When painite (CaAl₉ZrO₁₅(BO₃)) is calculated with r2SCAN, the slope of E_g versus pressure is 19.5 meV/GPa, the computed slope of E_g versus the natural logarithm of volume is -4.26 eV and the bulk modulus B is 218 GPa.
We ran r2SCAN on BaBr₂·2H₂O (space group C2/c, #15) and found that its slope of E_g versus pressure is 120 meV/GPa, its computed slope of E_g versus the natural logarithm of volume is -3.35 eV, its computed dE_g^dir/d ln V is -3.35 eV and its bulk modulus B is 27.9 GPa.
When TlSmMo₂O₈ (space group P4/nnc, #126) is calculated with r2SCAN (remark: 4f levels left out), the slope of E_g versus pressure is -118 meV/GPa, the computed slope of E_g versus the natural logarithm of volume is 6.38 eV, the computed dE_g^dir/d ln V is 6.45 eV and the bulk modulus B is 54.2 GPa.
In experiments on Al2Si2O5(OH)4 (kaolinite, P1), the bulk modulus is 47.9 GPa. We ran r2SCAN+rVV10 on Al₂Si₂O₅(OH)₄ (space group Cc, #9) and found that its slope of E_g versus pressure is 68.3 meV/GPa, its computed slope of E_g versus the natural logarithm of volume is -3.23 eV, its computed dE_g^dir/d ln V is -2.52 eV and its bulk modulus B is 47.3 GPa.
We ran r2SCAN on Cs₂KTlF₆ (space group Fm3̄m, #225) and found that its slope of E_g versus pressure is 55.8 meV/GPa, its computed slope of E_g versus the natural logarithm of volume is -1.98 eV, its computed dE_g^dir/d ln V is -3.05 eV and its bulk modulus B is 35.4 GPa.
Experiment gives HgGa2Se4 (I-4) a bulk modulus of 39 GPa (powder, high-pressure XRD to 13.2 GPa in methanol-ethanol). We ran r2SCAN+rVV10 on defect chalcopyrite HgGa₂Se₄ and found that its slope of E_g versus pressure is 44.6 meV/GPa, its computed slope of E_g versus the natural logarithm of volume is -1.84 eV, its computed dE_g^dir/d ln V is -1.84 eV and its bulk modulus B is 41.4 GPa.
We ran r2SCAN+rVV10 on CaAl₂Te₄ (space group P4/nbm, #125) and found that its slope of E_g versus pressure is -10.3 meV/GPa, its computed slope of E_g versus the natural logarithm of volume is 0.31 eV, its computed dE_g^dir/d ln V is 0.79 eV and its bulk modulus B is 30.6 GPa.
When NbBO4 (space group I41/amd) is calculated with r2SCAN, the slope of E_g versus pressure is 23.4 meV/GPa, the computed slope of E_g versus the natural logarithm of volume is -6.40 eV, the computed dE_g^dir/d ln V is -6.05 eV and the bulk modulus B is 273 GPa.